Q: What does r2SCAN+rVV10 give for Lu4ReTe2 in I4/mcm?
A: The mean atomic volume is 27.0 Å^3/atom.

Task: estimate the r²SCAN result for KBOC (K3B6O10Cl) in R3m.
Answer: mean atomic volume 13.0 Å^3/atom
When it is measured, the volume is 12.99 Å³/atom (296 K, diffraction).

Task: estimate the r2SCAN+rVV10 result for Cs3(NO3)I2 in P21/m.
Answer: mean atomic volume 30.8 Å^3/atom

Q: What does r²SCAN give for LiAlSi in P-6m2?
A: The mean atomic volume is 16.0 Å^3/atom.
As measured, LiAlSi (F-43m) has a volume of 17.38 Å³/atom (diffraction).

Task: estimate the r²SCAN result for Li6SrRh2 in P6/mmm.
Answer: mean atomic volume 17.6 Å^3/atom

Q: What does r²SCAN give for CsAl3O5 in C2/c?
A: The mean atomic volume is 16.4 Å^3/atom.

Q: What does r2SCAN+rVV10 give for LuHf5CoTe2 in Amm2?
A: The mean atomic volume is 20.6 Å^3/atom.

Task: estimate the r²SCAN result for CaLa2O3Te in C2/m.
Answer: mean atomic volume 21.2 Å^3/atom

Q: What does r²SCAN give for LiLuSn2 in Cmcm?
A: The mean atomic volume is 22.8 Å^3/atom.

Task: estimate the r²SCAN result for La2ZnO2S2 in P42/nmc.
Answer: mean atomic volume 19.3 Å^3/atom

Q: What does r2SCAN+rVV10 give for AgScS2 in C2221?
A: The mean atomic volume is 19.6 Å^3/atom.

Task: estimate the r²SCAN result for Na2PdSb in F-43m.
Answer: mean atomic volume 20.0 Å^3/atom

Task: estimate the r²SCAN result for AcNi2Bi2 in P4/nmm.
Answer: mean atomic volume 23.0 Å^3/atom

Q: What does r²SCAN give for titanyl fluoride (TiOF2) in P3121?
A: The mean atomic volume is 13.8 Å^3/atom.

Q: What does r²SCAN give for KFeSe2 in I-42d?
A: The mean atomic volume is 28.9 Å^3/atom.

Q: What does r2SCAN+rVV10 give for MgIn2Te3 in Cmcm?
A: The mean atomic volume is 31.5 Å^3/atom.